{"formula": "Tl3TaS4", "sg": "I-43m", "xc": "r2SCAN+rVV10", "atomic volume [A^3/atom]": 28.0, "measured": "volume 28.20 Å³/atom (diffraction)"}
{"formula": "Mn5Ir2", "sg": "C2/m", "xc": "r²SCAN", "atomic volume [A^3/atom]": 14.0}
{"formula": "Ba24NiSn7O40", "sg": "I-4", "xc": "r²SCAN", "atomic volume [A^3/atom]": 18.9}
{"formula": "Rb4BiAsI10O30", "sg": "C2", "xc": "r2SCANh", "atomic volume [A^3/atom]": 17.5}
{"formula": "PtSn2", "sg": "Pnnm", "xc": "r²SCAN", "atomic volume [A^3/atom]": 23.6, "measured": "PtSn2 (Fm-3m): volume 22.25 Å³/atom (diffraction)"}
{"formula": "NbGaSi", "sg": "Cmcm", "xc": "r2SCAN+rVV10", "atomic volume [A^3/atom]": 15.3}
{"formula": "Ag8Hg3MnGe4O16", "sg": "Imm2", "xc": "r²SCAN", "atomic volume [A^3/atom]": 14.7}
{"formula": "Y8Al7SbO24", "sg": "P-1", "xc": "r2SCAN0", "atomic volume [A^3/atom]": 10.6}
{"formula": "KAuCd3", "sg": "Cmcm", "xc": "r²SCAN", "atomic volume [A^3/atom]": 26.9}
{"formula": "strontium nickel molybdate", "sg": "I4/m", "xc": "PBE0", "atomic volume [A^3/atom]": 12.1, "measured": "volume 12.16 Å³/atom (diffraction)"}
{"formula": "Hf7TiSn8O32", "sg": "Fmmm", "xc": "r2SCANh", "atomic volume [A^3/atom]": 12.1}
{"formula": "Ca2TiO4", "sg": "I4/mmm", "xc": "r²SCAN", "atomic volume [A^3/atom]": 12.4}
{"formula": "AuTl2Sn3", "sg": "P-3m1", "xc": "r²SCAN", "atomic volume [A^3/atom]": 28.2}
{"formula": "Fe3Pd13", "sg": "Amm2", "xc": "r²SCAN", "atomic volume [A^3/atom]": 14.6}
{"formula": "magnesium tellurite", "sg": "Pnma", "xc": "r2SCAN+U", "atomic volume [A^3/atom]": 12.1}
{"formula": "LiDy2Pd5", "sg": "I4/mmm", "xc": "r²SCAN", "atomic volume [A^3/atom]": 17.0}
{"formula": "Ca2Pd2Sb", "sg": "C2/c", "xc": "r²SCAN", "atomic volume [A^3/atom]": 22.5}
{"formula": "Mg2RhIn5", "sg": "P4/mmm", "xc": "r²SCAN", "atomic volume [A^3/atom]": 22.0}
{"formula": "SrPd2Al", "sg": "Pmmn", "xc": "r²SCAN", "atomic volume [A^3/atom]": 22.1}
{"formula": "ordered ZnTe0.8Se0.2", "sg": "I-4", "xc": "r2SCAN+rVV10", "atomic volume [A^3/atom]": 26.9}
{"formula": "Zr6RuO", "sg": "Pmc2_1", "xc": "r²SCAN", "atomic volume [A^3/atom]": 19.7}
{"formula": "Ra3Sc4O9", "sg": "R-3m", "xc": "r²SCAN", "atomic volume [A^3/atom]": 14.8}
{"formula": "PrAuGe", "sg": "P6_3mc", "xc": "r²SCAN", "atomic volume [A^3/atom]": 23.2}
{"formula": "BaLa3Te4", "sg": "R-3m", "xc": "r2SCAN+rVV10", "atomic volume [A^3/atom]": 35.7}